First-principles data

Task: estimate the DFT-PBEsol result for rhombohedral ScCa<sub>2</sub>BiO<sub>6</sub> [R3].
Answer: volume 13.1 Å³/atom

Q: What does DFT-r2SCAN give for Ba2InO3F [P4/nmm] (+1% biaxial strain in the (001) plane)?
A: The energy relative to the unstrained cell is 1.708 meV/atom and the mean in-plane stress, positive in tension is 1.551 GPa.

Q: What does r2SCAN+D4 give for AlAs ((111)-plane biaxial strain: +2%)?
A: The static dielectric constant is 10.4.
Experiment gives unstrained AlAs (F-43m) a static permittivity of 10.06 (300 K, derived from the measured refractive index).

Q: What does r2SCAN+D4 give for rhombohedral Hg<sub>2</sub>Be<sub>3</sub>S<sub>4</sub>Se [R3m]?
A: The volume is 18.8 Å³/atom.

Q: What does DFT-r2SCAN give for orthorhombic Ta<sub>2</sub>VB<sub>4</sub> [Immm]?
A: The theoretical band gap is 0.00 eV.

Q: What does DFT-r2SCAN give for hexagonal Cd<sub>2</sub>MgS<sub>3</sub> [P6<sub>3</sub>mc]?
A: The lowest optical phonon at the zone centre (negative if imaginary) is 28.01 cm⁻¹, the mean lattice thermal conductivity at 300 K is 10.43 W/(m K), the lattice thermal conductivity across the c axis at 300 K is 11.93 W/(m K), the lattice thermal conductivity along the c axis at 300 K is 7.431 W/(m K) and the mean lattice thermal conductivity at 300 K with a single isotope of each element is 10.82 W/(m K).

Q: What does PBEsol+D3(BJ)-ATM give for cubic Cs<sub>2</sub>NaInH<sub>6</sub> [Fm-3m] (external pressure of 3 GPa)?
A: The static dielectric constant is 9.0.

Task: estimate the DFT-PBEsol result for WC-type ZrSe.
Answer: elastic constant C33 253.7 GPa, elastic constant C44 132.4 GPa, Poisson's ratio (Hill average) 0.247, longitudinal speed of sound in a polycrystal 5.727 km/s, transverse speed of sound in a polycrystal 3.320 km/s and elastic Debye temperature 407.8 K